First-principles data

formula & symmetry & system & theory & remark & result & experimental value \\
\hline
ordered Ge$_{0.875}$Si$_{0.125}$ & P$\bar{4}$m2, tetragonal & -1% uniaxial strain along [100] & PET-OMAD-S (machine-learned potential) & without LO-TO splitting & highest-frequency Γ mode without LO–TO splitting 384 cm-1 & - \\
Au$_{2}$NbSe & R$\bar{3}$m, rhombohedral & - & GGA-PBEsol & - & Debye temperature from elastic constants 173.0 K & - \\
SnMoS$_{4}$ & Pmma, orthorhombic & +0.8% biaxial strain in the (010) plane & rev-vdW-DF2 & - & average DOS within approximately ±0.4 eV of the Fermi level 0.357 states/eV per atom; E$_{strain}$ 0.848 meV atom⁻¹; ⟨σ$_{∥}$⟩ (tension positive) 1.005 GPa & - \\
Ca$_{5}$Ga$_{4}$Ge & P4/mmm, tetragonal & - & r²SCAN & - & mass density 3.789 g/cm3; average distance from each atom to its closest neighbor 3.127 Å; a-axis length 3.641 Å; lattice parameter c 18.24 Å; mean distance between the germanium site and the 14 closest atoms 3.380 Å & - \\
indium arsenide & Pa$\bar{3}$, cubic & - & r²SCAN & - & volume per atom 26.1 A^3/atom & InAs (F-43m): volume = 27.79 Å³/atom (diffraction) \\
C$_{2}$H$_{8}$Cl$_{2}$N$_{4}$Te$_{2}$Zn & P$\bar{1}$, triclinic & - & mBJ & doubtful & hole conductivity effective mass (directional harmonic mean) 3.760 m0 & - \\
Ti2InAl & P4/mmm & -0.8% biaxial strain in the (100) plane & PBEsol+DMFT & - & largest lasting magnetic moment of any d shell in the paramagnetic regime 0.289 μB; max. instantaneous d moment 1.665 μB; m*/m$_{band}$ 1.322 & - \\
Mo$_{6}$Al$_{7}$ & R$\bar{3}$m, rhombohedral & -2% uniaxial strain along [0001] & r²SCAN & - & average lateral strain 0.452 % & - \\
BaIrRhO$_{6}$ & P$\bar{3}$1m, trigonal & - & HSE06 & doubtful: a missing or small moment may come from starting with too little spin, or none & maximum local spin moment 0.041 μB & - \\
Ba$_{7}$FeBi$_{2}$O$_{2}$ & I4/mmm, tetragonal & - & MACE-MPA-0 (machine-learned potential) & - & elastic modulus C$_{44}$ 9.79 GPa; ν$_{H}$ 0.276; longitudinal sound speed in the polycrystalline material 2.694 km s⁻¹; speed of sound (shear waves, polycrystal) 1.499 km s⁻¹; Debye temperature from elastic constants 149.8 K & - \\
B$_{4}$SbAsP$_{2}$ & Pm, monoclinic & - & AM05 & doubtful: the gap is so narrow that the bands may be inverted & hole conductivity effective mass (directional harmonic mean) 0.341 m0 & - \\
NiAuAg3In & P-6m2 & on the lattice of NiAuCu3In & HSE06 & - & average DOS within approximately ±0.2 eV of the Fermi level 0.225 states/eV per atom & - \\
Mn$_{2}$IrCo$_{2}$PdAl$_{2}$ & Imma, orthorhombic & - & r²SCAN & - & calculated electronic band gap 0.00 eV & - \\
SbGaO$_{2}$S & P4mm, tetragonal & - & LDA & - & volume per atom 15.2 A^3/atom & - \\
SO2 & Aea2 & at 0.5 GPa & r2SCAN+D3(BJ) & - & calculated lowest direct bandgap 3.568 eV & - \\
Cd5SSeTe3 & R3m & biaxial ε∥ = +1.5%, (0001) plane & PET-OMat-S (machine-learned potential) & - & E$_{strain}$ 3.111 meV atom⁻¹; ⟨σ$_{∥}$⟩ (tension positive) 1.003 GPa & - \\
RuPd4PtSi3 & Amm2 & - & MACE-MPA-0 (machine-learned potential) & - & shear modulus (VRH average) 58.60 GPa; E$_{Hill}$ 159.1 GPa; ν$_{H}$ 0.358; longitudinal sound speed in the polycrystalline material 5.047 km s⁻¹; speed of sound (shear waves, polycrystal) 2.376 km s⁻¹; Debye temperature from elastic constants 327.8 K & - \\
Co$_{5}$Pd & P$\bar{3}$m1, trigonal & - & r²SCAN & - & magnetic moment 1.61 μB/atom & - \\
Ba6SnO8 & Fm-3m & - & HSE06 & - & calculated lowest direct bandgap 2.906 eV; hole conductivity effective mass (directional harmonic mean) 1.073 m0 & - \\
tungsten & - & -2.25% uniaxial strain along [111] & SCAN+rVV10 & - & volume per atom 15.5 A^3/atom & unstrained W (Im-3m): volume = 15.85 Å³/atom (diffraction) \\
niobium monoxide & Pm$\bar{3}$m, cubic & - & rMGGAC & - & average DOS within approximately ±0.2 eV of the Fermi level 0.339 states/eV per atom & - \\
FeCoNi$_{5}$ & Imm2, orthorhombic & - & EAM (force field) & - & volume per atom 11.0 A^3/atom & - \\
BaSrCo$_{2}$Rh$_{4}$In$_{8}$ & P2/m, monoclinic & - & PET-OMat-S (machine-learned potential) & - & heat of formation -0.24 eV atom⁻¹ & - \\
Ti$_{3}$Mo$_{4}$ & I4/mmm, tetragonal & at 10 GPa & HSE06 & - & average DOS within approximately ±0.2 eV of the Fermi level 0.743 states/eV per atom & - \\
karrooite (magnesium dititanate) & - & - & HSE06 & - & calculated lowest direct bandgap 4.564 eV & band gap = 3.4 eV (pseudobrookite) \\
Ca$_{3}$Fe$_{2}$O$_{4}$Cl$_{2}$ & I4/mmm, tetragonal & - & r²SCAN & - & heat of formation -2.39 eV atom⁻¹ & - \\
MnNi$_{5}$P & P4/mmm, tetragonal & - & GGA-PBEsol & - & volume per atom 11.1 A^3/atom & - \\
C$_{6}$H$_{8}$Cl$_{2}$N$_{2}$Pt & P2/c, monoclinic & - & r2SCAN+rVV10 & doubtful & hole conductivity effective mass (directional harmonic mean) 0.675 m0 & - \\
Mo$_{4}$GaGeC$_{2}$ & P$\bar{6}$m2, hexagonal & - & MACE-MPA-0 (machine-learned potential) & - & heat of formation -0.14 eV atom⁻¹ & - \\
AuAgS4 & P2/c & +3% biaxial strain in the (001) plane & B1WC & - & calculated electronic band gap 1.34 eV & - \\
Ag$_{2}$ZnSnS$_{2}$Te$_{2}$ & P1, triclinic & - & HSE06 & - & calculated electronic band gap 0.00 eV & - \\
Ca2AsI & P3m1 & +2.25% shear strain between [0001] and [1-100] & r²SCAN & - & average distance from each atom to its closest neighbor 2.977 Å; shortest I nearest-neighbour distance 3.149 Å; first-shell I bond distance (max.) 3.298 Å & - \\